DFT results

Within rev-vdW-DF2, CuF<sub>6</sub>GaRb [P312, trigonal] (remark: doubtful: it includes the strain energy of another functional's geometry) is found to have an enthalpy of formation of -2.40 eV per atom.
Within PBEsol+D3(BJ), Cd<sub>3</sub>MgO<sub>4</sub> [Cmmm, orthorhombic] (Immm ordering) (remark: doubtful: it includes the strain energy of another functional's geometry) is found to have an enthalpy of formation of -1.58 eV per atom.
Within RPA@PBEsol, CoRu<sub>2</sub>Sb [Fm-3m, cubic] (remark: doubtful: it includes the strain energy of another functional's geometry) is found to have an enthalpy of formation of 0.03 eV per atom.
Within PBEsol, Ti2CrRu [Fm-3m] is found to have an enthalpy of formation of -0.33 eV per atom.
Within r²SCAN, MgCo4Ga3 [P4/mmm] is found to have an enthalpy of formation of -0.12 eV per atom.
Within PBEsol, CoCu<sub>6</sub> [R-3m, rhombohedral] is found to have an enthalpy of formation of 0.04 eV per atom.
Within vdW-DF-C09, Cu<sub>2</sub>NiSn [P4/nmm, tetragonal] (remark: doubtful: it relaxed to a cell whose proportions differ from the given one's by over 8%) is found to have an enthalpy of formation of -0.01 eV per atom. When Cu2NiSn (alloy, Fm-3m) is measured, the formation enthalpy is -56.39 kJ/mol (298 K, tin solution drop calorimetry).
Within LDA, Ag<sub>7</sub>In [Pmmm, orthorhombic] (remark: doubtful: it includes the strain energy of another functional's geometry) is found to have an enthalpy of formation of 0.01 eV per atom.
Within PET-MAD-S 1.6 (machine-learned potential), InSbS2 [P2/m] is found to have an enthalpy of formation of -0.46 eV per atom.
Ca<sub>2</sub>Pb<sub>4</sub>PdPt [Amm2, orthorhombic] was studied in vdW-DF-C09 (remark: doubtful: it includes the strain energy of another functional's geometry), where its enthalpy of formation equals -0.50 eV per atom.
HOScSe [Cmc2<sub>1</sub>, orthorhombic] was studied in r2SCAN+rVV10 (remark: doubtful: it includes the strain energy of another functional's geometry), where its enthalpy of formation equals -2.01 eV per atom.
Ba<sub>3</sub>CdO<sub>4</sub> [Cmmm, orthorhombic] was studied in PBEsol, where its enthalpy of formation equals -2.17 eV per atom.
AgBr<sub>2</sub>ClCs [I4/mmm, tetragonal] was studied in PBEsol, where its enthalpy of formation equals -1.11 eV per atom.
Within r2SCAN+rVV10+SOC, BaSrSbI [R3m] is found to have an enthalpy of formation of -1.72 eV per atom.
Within HSE06, AlCu<sub>8</sub> [I4/mmm, tetragonal] is found to have an enthalpy of formation of -0.08 eV per atom.
Al<sub>4</sub>As<sub>4</sub>InN [R3m, rhombohedral] was studied in PET-OMat-S (machine-learned potential), where its enthalpy of formation equals -0.32 eV per atom.